DFT results

formula  space group  case  theory  remark  result  lab value
ZrInGa2  I-4m2, No. 119  -  MACE-MPA-0 (machine-learned potential)  without LO-TO splitting  highest-frequency Γ mode without LO–TO splitting 209 cm-1  -
V6PtNi  Pm-3, No. 200  -  PET-OMat-S (machine-learned potential)  -  bulk modulus B0 199 GPa  -
AgCuGa2Se4  I-4, No. 82  at 6 GPa  HISS  without LO-TO splitting  highest-frequency Γ mode without LO–TO splitting 292 cm-1  -
AlSiP  P3m1, No. 156  -1.5% (0001) biaxial strain  GGA-PBEsol  -  strain energy 5.799 meV/atom; mean in-plane stress σ∥ (positive = tensile) -3.036 GPa  -
Ta3Ag2  Fmmm, No. 69  -  PET-OMat-S (machine-learned potential)  -  highest zone-center phonon frequency of the computed cell 175.4 cm-1  -
MoRu  Pmmn, No. 59  -  TM  -  density of electronic states g(E) within roughly 0.2 eV on either side of the Fermi level 0.960 states/eV per atom; Fermi velocity averaged over the Fermi surface 4.105 10⁵ m/s  -
SrInP  P3m1, No. 156  -  PET-OMAD-S (machine-learned potential)  -  isotropic shear modulus μ (Hill approximation) 28.36 GPa; Hill Young's modulus EH 69.11 GPa; C11 87.23 GPa; C12 21.00 GPa; C13 24.20 GPa; C33 59.43 GPa  -
ZrPtPd2  P4/mmm, No. 123  -  r²SCAN  -  density of electronic states g(E) within roughly 0.2 eV on either side of the Fermi level 0.268 states/eV per atom; Fermi velocity averaged over the Fermi surface 3.069 10⁵ m/s; orientationally averaged unscreened plasma frequency 2.612 eV; ωp (basal plane) 2.656 eV; c-axis unscreened plasma energy 2.521 eV; orientation-averaged ρλ product 43.50 10⁻¹⁶ Ω m²  -
CdHgZn2S4  Cm  -  MACE-MPA-0+D3(BJ) (machine-learned potential)  -  formation energy from the elements -0.6 eV per atom  -
AgTi  P-6m2  -  HSE12  -  density of electronic states g(E) within roughly 0.2 eV on either side of the Fermi level 0.390 states/eV per atom  -
Sc2GaN3  Pmmm  -  HSE  -  formation energy from the elements -1.4 eV per atom  -
NbTiGeSi3  C2, No. 5  in the unit cell of HfTiGeSi3  GGA-PBEsol  -  intrinsic resistivity at 300 K 15 uOhm cm  -
Ga7NP6  I-4m2, No. 119  -  PET-OMAD-S (machine-learned potential)  -  isotropic shear modulus μ (Hill approximation) 49.61 GPa; Hill Young's modulus EH 125.0 GPa; C11 160.8 GPa; C12 36.78 GPa; C13 63.78 GPa; C33 132.4 GPa  -
CaCuAl  P-62m, No. 189  -  HISS  -  calculated band-gap energy 0.0 eV  -
HfZrInAl  P4mm, No. 99  -  GGA-PBEsol  -  bulk modulus B0 109 GPa  -
inverse perovskite Ti3InN  -  +1% (001) biaxial strain  DFT-LDA  -  lowest q = 0 optical phonon frequency ν_opt (minus sign if imaginary) 166.4 cm-1  -
WRu2In  P4/mmm, No. 123  -  r²SCAN  -  average volume per atom 16 Å³ per atom  -
Pd2PtSn4  C2/m, No. 12  -  HSE  -  calculated band-gap energy 0.0 eV  -
Ge3S2Se3Te  P3m1, No. 156  -  HSE  -  density of electronic states g(E) within roughly 0.2 eV on either side of the Fermi level 0.243 states/eV per atom  -
Y3LuZn2In2  P-4m2  -  PET-OMat-S (machine-learned potential)  -  average volume per atom 24 Å³ per atom  -
CaThF6  Fm-3m, No. 225  -  optB86b-vdW  -  electron effective mass m* 0.66 m₀  -
Al3B2P3As2  R3m, No. 160  -0.75% (0001) biaxial strain  HSE  -  relative change in the (0001) interplanar spacing 0.308 %  -
SrCuSi  P-6m2, No. 187  in the unit cell of SrGaSi  GGA-PBEsol  -  ρph(300 K) in the ab plane 16.25 uOhm cm; phonon contribution to the c-axis resistivity at 300 K 104.9 uOhm cm; total EPC strength λ 0.405; electron MFP at 300 K 6.477 nm  -
CaGeF6  R-3, No. 148  -  PET-MAD-S 1.6 (machine-learned potential)  -  average volume per atom 14 Å³ per atom  -
Al5PAsSb3  Imm2, No. 44  at 3 GPa  GW (G0W0 from PBEsol)  -  calculated band-gap energy 1.5 eV  -
powellite (calcium molybdate)  -  -  GGA-PBEsol  without LO-TO splitting  highest-frequency Γ mode without LO–TO splitting 879 cm-1  highest zone-centre phonon = 877 cm⁻¹ (Raman spectroscopy)
Mg3CdO4  R-3m, No. 166  -  PBEsol+D3(BJ)+U  -  average volume per atom 10 Å³ per atom  -
InGa2BAs3P  Cm, No. 8  -  HISS  -  average volume per atom 21 Å³ per atom  -
Ag10SiGe  Imm2  -  AM05  doubtful: it includes the strain energy of another functional's geometry  formation energy from the elements 0.0 eV per atom  -
In3BN2P2  P-4m2  -  AM05  -  density of electronic states g(E) within roughly 0.2 eV on either side of the Fermi level 0.118 states/eV per atom  -
K2InBiBr6  R3, No. 146  -  r²SCAN  -  average volume per atom 39 Å³ per atom  -
Ta2AsPO10  P-4m2, No. 115  -  SevenNet-0 (machine-learned potential)  -  average volume per atom 13 Å³ per atom  -